SCAN+rVV10 gives AgCuSn2 (P4/mmm) a calculated band gap of 0.0 eV.
HSE06 hybrid DFT gives C4Mo2NbTi (Pmm2) a calculated band gap of 0.0 eV.
HISS gives N2S6V (R3) (ε_biax = +2.25% in the (0001) plane) a calculated band gap of 0.0 eV.
When unstrained NbAs2 (C2/m) is measured, the band gap is 0 eV (a metal, no gap). optPBE-vdW predicts that NbAs2 (C2/m) (+0.5% biaxial strain in the (001) plane) has a calculated band gap of 0.0 eV.
r2SCAN-L predicts that MoCu (Amm2) has a calculated band gap of 0.0 eV.
DD-PBE0 predicts that Mg2O6SnTi (R3) has a calculated band gap of 5.6 eV.
evGW@r2SCAN predicts that Sr2SbSnAs (P21/m) has a calculated band gap of 1.0 eV.
HSE06 hybrid DFT gives AgAu2In (P4/mmm) a calculated band gap of 0.0 eV.
HSE06 hybrid DFT predicts that Al2GaN4Sc (Cmmm) has a calculated band gap of 3.5 eV.
DFT (PBEsol) gives Ge3Sc4SiTi4 (I4mm) a calculated band gap of 0.0 eV.
r2SCAN+rVV10 gives In2O6TiZn (R3) (-1.5% uniaxial deformation along [0001]) a calculated band gap of 2.9 eV.
r2SCAN meta-GGA gives AsB2KO6 (R-3) a calculated band gap of 4.4 eV.